Simulation summary

With DFT (PBEsol), we obtain for MgLa2SiO6 in #87 a volume of 10.9 Å3/atom. Calculations on Ti4CoNi3 in Amm2 with SevenNet-0 (machine-learned potential) yield a volume of 13.6 Å3/atom. With DFT (PBEsol), we obtain for LiCd3Ti4Al4Ga4 in #42 a volume of 16.1 Å3/atom. With PET-OMAD-S (machine-learned potential), we obtain for Mg5In6Al in #71 a volume of 22.2 Å3/atom. Calculations on YScGa6Al4N12 in #5 with MACE-MPA-0 (machine-learned potential) yield a volume of 12.0 Å3/atom. Calculations on LuCuC in #131 with PET-OMat-S (machine-learned potential) yield a volume of 15.0 Å3/atom. With PET-OMat-S (machine-learned potential), we obtain for Ni2AuAl5 in P2 a volume of 14.3 Å3/atom. Calculations on ordered ZrCuAl0.25Ga0.75 in #215 with MACE-MPA-0 (machine-learned potential) yield a volume of 18.2 Å3/atom. Calculations on monoclinic HfO2 with DFT (PBEsol) yield a volume of 11.4 Å3/atom. As measured, it has a volume of 11.53 Å³/atom (diffraction). Calculations on Sr4Li3AgTe4F4 in #121 with DFT (PBEsol) yield a volume of 21.5 Å3/atom. Calculations on Ag2MnCr2S6 in #12 with hybrid DFT (HSE06) yield a volume of 20.9 Å3/atom. With PET-OMat-S (machine-learned potential), we obtain for La2CSe in R-3m a volume of 24.8 Å3/atom. With DFT (PBEsol), we obtain for LaSnO in #129 a volume of 22.7 Å3/atom. Calculations on ordered Mg3Si0.5Ge1.5 in #38 with DFT (PBEsol) yield a volume of 19.6 Å3/atom. With DFT (r2SCAN), we obtain for AuAg5 in #123 a volume of 17.3 Å3/atom. With DFT (r2SCAN), we obtain for Rh3Ni in #69 a volume of 13.1 Å3/atom. Calculations on Mg2CdZn3S6 in P31m with DFT (PBEsol) yield a volume of 21.2 Å3/atom. With DFT (PBEsol), we obtain for Hf2N2Se in #194 a volume of 14.6 Å3/atom. Calculations on o-ErMnO3 with CHGNet 0.3.0 (machine-learned potential) yield a volume of 11.5 Å3/atom. Experiment gives ErMnO3 (P63cm) a volume of 12.32 Å³/atom (293 K, diffraction). Calculations on Ti2Cd in C2/m with DFT (r2SCAN) yield a volume of 18.2 Å3/atom. Measurements on Ti2Cd (I4/mmm) find a volume of 18.36 Å³/atom (diffraction). With MEAM (force field), we obtain for Mn2Co5 in #12 a volume of 11.4 Å3/atom. Calculations on In3Se2S2 in #12 with DFT (PBEsol) yield a volume of 23.3 Å3/atom. Calculations on BaPbCa2SbBiS in #107 with hybrid DFT (HSE06) yield a volume of 34.3 Å3/atom. Calculations on ordered Sr0.5Ca1.5CuSb in #115 with DFT (PBEsol) yield a volume of 25.7 Å3/atom. Calculations on Fe4ZnGa in #12 with PET-OMat-S (machine-learned potential) yield a volume of 12.3 Å3/atom. Calculations on Ca3Pd4Sn2 in #12 with DFT (r2SCAN) yield a volume of 22.7 Å3/atom. With MACE-MPA-0 (machine-learned potential), we obtain for Nb2FePd in #123 a volume of 15.7 Å3/atom. With hybrid DFT (HSE06), we obtain for BaPb4TeS4 in #44 a volume of 29.4 Å3/atom. Calculations on AgAlSTe in #24 with AM05 yield a volume of 25.4 Å3/atom. Calculations on Li2BaCaP2 in C2/m with SevenNet-0 (machine-learned potential) yield a volume of 22.4 Å3/atom. Calculations on Sr5N2S2 in #12 with DFT (r2SCAN) yield a volume of 25.3 Å3/atom. Calculations on ordered Zr0.5Ti0.5CoNi6 in #139 with DFT (r2SCAN) yield a volume of 11.4 Å3/atom.